crystal, symmetry, theory, result, experiment
Al2SiTe, #122, "AMSET without the carriers' screening of phonons (r²SCAN's bands fitted to HSE06's, with spin-orbit coupling)", "hole mobility at 900 K (AMSET) 33 cm²/Vs; p-type PF_max (AMSET, 900 K) 43.0 μW/(cm K²); Seebeck coefficient calculated with AMSET at 900 K and a hole concentration of 10¹⁹ cm⁻³ 470 μV/K; maximum p-type thermoelectric figure of merit at 900 K (assumed κ_L) 1.54; μ_h (AMSET, 900 K, second-best axis) 36 cm²/Vs; Fröhlich scattering rate for holes in the pristine material at 900 K 73.6 per ps", -
Rb2MnF6, #186, HSE, volume per atom 17.0 Å³ per atom, volume = 15.67 Å³/atom (diffraction)
Sc3Ni2Zn9, #71, r²SCAN, width of the photon-energy interval showing hyperbolic behaviour 0.00 eV; metric chroma (C*) 5; L* colour parameter 79; a* 4; yellowness (b*) 3; plasma energy (minimum over polarisation directions) 3.90 eV, -
CuCdAlTe3 (51-2) surface, #8, r²SCAN, surface energy σ 0.35 J/m2, -